ordered W0.75Mo0.25SSe (space group Pmm2), neutral selenium-on-sulfur antisite defect (site 1 of 2), simulation box of 24 atoms by PBE+D3(BJ) => avg. 1NN radial relaxation around the defect (+ outward, − inward) 0.026 Å, displacement d_max of the most displaced host atom 0.027 Å
TaAg (space group P4/nmm), (001) surface, 18.1 Å film by DFT-r2SCAN => surface energy per unit area 4.10 J/m^2
thallium metavanadate (TlVO3) (space group Pbcm), (010) slab, t_film = 21.9 Å by DFT-PBEsol => surface energy per unit area 0.23 J/m^2
In2AlNSb2 (space group P3m1), (11-20) surface, 6.2 Å film by optB88-vdW (remark: doubtful: the gap is so narrow that the bands may be crossed or inverted) => calculated VBM–CBM gap 0.13 eV
copper indium aluminum oxide Cu3In2AlO6, (100)-oriented film, ~14 Å thick, indexed on the ordered crystal's axes, outermost O replaced by Se by DFT-r2SCAN => calculated VBM–CBM gap 0.00 eV
Sn3SSe5 (space group Cm), isolated sheet, thickness of 2 layers by PBE+D3(BJ) (remark: doubtful) => E_vac − E_VBM 5.92 eV
niobium iron selenide Nb4FeSe8 (space group C2/m) by PBE+D3(BJ) => enthalpy of formation -0.83 eV/atom
Zr6CN5 (space group P-3m1), neutral nitrogen-site vacancy (site 1 of 3), simulation box of 36 atoms by DFT-r2SCAN => density of states within about 0.4 eV of the Fermi energy 0.283 states/eV per atom
gallium aluminum oxide GaAlO3 (space group Cm) by SevenNet-l3i5 (machine-learned potential) => enthalpy of formation -2.42 eV/atom
intermetallic Fe3CoPdNi (space group Amm2), palladium-site platinum, 25% Pt-doped by AM05 => density of states within about 0.4 eV of the Fermi energy 0.970 states/eV per atom, spin polarisation in the vicinity of the Fermi level -53.90 %, net μ_spin per cell 42.43 μB, maximum local spin moment 2.803 μB
LuTlAsCl (space group R3m), sheet, 2 layers by DFT-r2SCAN (remark: doubtful) => electron affinity 3.62 eV
zinc silicon nitride (ZnSiN2) (space group P3m1) by DFT-PBE => modulus of rigidity (Hill average) 91.84 GPa, modulus of elasticity (Hill average) 232.8 GPa, C11 301.1 GPa, C12 113.0 GPa, C13 76.71 GPa, C33 365.3 GPa
niobium molybdenum selenide NbMoSe4 (space group Cm) by r2SCAN+rVV10 => density of states within about 0.2 eV of the Fermi energy 0.540 states/eV per atom
fcc zirconium, (111) slab, t_film = 7.7 Å by DFT-r2SCAN => surface energy per unit area 1.65 J/m^2; vs experiment: Zr (α (hcp), P63/mmc): mean surface energy = 1.9 J/m²
cobalt nickel silicide CoNi2Si6 (space group I4/mmm), (100) slab, t_film = 3.8 Å by DFT-r2SCAN => workfunction 4.55 eV
3R-MoTe2 (space group R3m) by PBE+D2 => enthalpy of formation -0.23 eV/atom; vs experiment: MoTe2 (P21/m): formation enthalpy = -84 kJ/mol (powder, 298.15 K, quoted from O'Hare and Hope)
hafnium tungsten nitride HfWN2 (space group P-6m2), (11-20) slab, t_film = 4.4 Å by DFT-PBEsol => workfunction 4.06 eV
IrPtAu2 (space group P-6m2), (11-20) surface, 5.5 Å film by DFT-PBE (remark: doubtful: it includes the strain energy of another functional's geometry) => surface energy per unit area 1.38 J/m^2
lithium silver chloride Li2AgCl3 (space group Immm), (010) slab, t_film = 7.9 Å by DFT-PBEsol => calculated Eg^dir 3.113 eV
hafnium aluminum nitride Hf4AlN3 (space group P6_3/mmc), neutral hafnium-on-aluminum antisite defect, simulation box of 48 atoms by DFT-PBE => density of states within about 0.4 eV of the Fermi energy 0.295 states/eV per atom
beta-NaFeO2-type magnesium silicon nitride, (100) slab, t_film = 10.6 Å by DFT (LDA) => E_vac − E_VBM 5.07 eV
intermetallic Co2Ni2Cu (space group R-3m), (10-11) slab, t_film = 4.2 Å by r2SCAN+rVV10 => density of states within about 0.2 eV of the Fermi energy 0.792 states/eV per atom, spin polarisation in the vicinity of the Fermi level -60.97 %, maximum local spin moment 2.042 μB
InGa2Al2Sb5 (space group Cm), Se substituting for Sb (next to 1 Al and 3 In), 1 in 15 by DFT-PBE => lattice parameter along the a axis 7.748 Å, unit-cell parameter b 4.466 Å, lattice constant c 18.26 Å, avg. dopant–NN distance (4 neighbors) 2.727 Å, volume change per atom -0.491 %
yttrium cobalt silver antimonide Y2CoAgSb2 (space group R3m), (11-20) slab, t_film = 6.8 Å by WC => workfunction 3.42 eV
IrO2 (space group P42/mnm), (100) surface, 6.8 Å film by DFT-PBE => workfunction 6.23 eV
cadmium(II) chloride (CdCl2) (space group R-3m), isolated sheet, thickness of 2 layers by r2SCAN+D3(BJ) => cleavage energy Ecl 0.20 J/m^2
SnGeSb4Te8 (space group P2/m), sheet, 2 layers by DFT-r2SCAN => calculated Eg^dir 0.473 eV
cubic boron arsenide (space group F-43m), (110) slab, t_film = 8.5 Å by DFT-PBE => mean nearest-neighbour distance 2.047 Å, film thickness (nucleus to nucleus) 7.172 Å, minimum nearest-neighbour distance 2.014 Å
silicon-III, (110) slab, 9.4-Å-thick slab passivated with hydrogen by DFT (LDA) => E_vac − E_VBM 4.66 eV
tin platinum sulfide SnPt2S6 (space group C2/m) by r2SCAN+rVV10 (remark: doubtful: it includes the strain energy of another functional's geometry) => enthalpy of formation -0.54 eV/atom
Ge5C (space group P-1), neutral carbon-site vacancy, simulation box of 24 atoms by WC => density of states within about 0.4 eV of the Fermi energy 0.190 states/eV per atom
alpha-PbO2-type SnO2 (space group Pbcn), (001) surface, 5.3 Å film by DFT-PBEsol => surface energy per unit area 1.41 J/m^2